Calculated properties

Q: What does r²SCAN give for antiperovskite Ca₃SnO?
A: The net moment is 0.00 μB per atom.

Q: What does r²SCAN+rVV10 give for orthorhombic NiSe₂ (Pnnm, orthorhombic)?
A: The volume is 17.9 Å³ per atom.
In experiments on NiSe2 (Pa-3), the volume is 17.67 Å³/atom (diffraction).

Q: What does DD-r²SCANH with spin-orbit coupling give for UWO6 (R-3)?
A: The calculated band gap is 3.06 eV.

Task: estimate the r²SCAN result for the (100) surface plane of coldwellite (Pd₃Ag₂S) (remark: on (100), nearest to Pd).
Answer: barrier to splitting adsorbed H2 in r2SCAN 0.01 eV, transition-state energy for splitting H2 in r2SCAN -0.60 eV and energy of H2's fragments side by side in r2SCAN -1.16 eV

Q: What does B3LYP-D3(BJ) energies with OrbMol vibrations in transition-state theory give for tris(dimethylamino)methoxysilane at 200 °C?
A: The log10 of the selectivity for oxide is 9.97.

Q: What does r²SCAN give for the (11-22) surface of Ta2N (P-31m)?
A: The surface energy is 2.98 J/m².

Q: What does r²SCAN give for rhombohedral Mg₂ScSbO₆ (R3, rhombohedral)?
A: The calculated least direct gap is 4.31 eV.

Task: estimate the r²SCAN+rVV10 result for orthorhombic MnIBr (P222₁, orthorhombic).
Answer: net moment 0.00 μB per atom

Task: estimate the VASP (PBEsol) result for SnSe with Na impurities at 10^19.75 cm⁻³, grown at 500 °C under conditions corresponding to 1 on a scale from anion-poor (0) to anion-rich (1) (remark: in holes, at the solubility limit).
Answer: log10 of the doping limit per cm³ 20.64

Q: What does r²SCAN give for the (011) surface plane of orthorhombic CaAuPb (Pmmn, orthorhombic)?
A: The surface energy is 0.75 J/m².

Task: estimate the r²SCAN result for monoclinic Ba₂GdPaO₆ (P2₁/c, monoclinic).
Answer: volume 17.0 Å³ per atom

Q: What does a learned potential, on slabs that it relaxed and DFT didn't give for rhombohedral Gd₃O₄I (R3̄m, rhombohedral)?
A: The mean surface energy of the equilibrium shape, from slabs that a learned potential relaxed and DFT didn't is 0.65 J/m², the share of the equilibrium shape on its main form of face, from slabs that a learned potential relaxed and DFT didn't is 58 %, the flatness of the equilibrium shape, from slabs that a learned potential relaxed and DFT didn't is 1.6, the elongation of the equilibrium shape, from slabs that a learned potential relaxed and DFT didn't is 1 and the sphericity of the equilibrium shape, from slabs that a learned potential relaxed and DFT didn't is 0.82.

Task: estimate the DFT code (LDA) result for cation-initiated AlInAs₂ on Al₃GaAs₂Sb₂ under −2% strain (remark: positive if it keeps its carrier in the second material).
Answer: valence band offset 0.282 eV and conduction band offset -0.0160 eV

Q: What does HSE06 with charged-cell correction give for a 4H-SiC sample with 10^19.9 aluminum impurity atoms per cubic centimeter, grown at an anion share of 1 and a temperature of 2000 °C?
A: The acceptor level is 0.213 eV.

Q: What does r²SCAN+rVV10 give for monoclinic Ba₂WS₄Cl₂ (C2, monoclinic)?
A: The volume is 30.6 Å³ per atom.

Q: What does r²SCAN give for the (101) surface plane of chalcopyrite CuGaS₂ (I4̄2d, tetragonal)?
A: The surface energy is 0.59 J/m².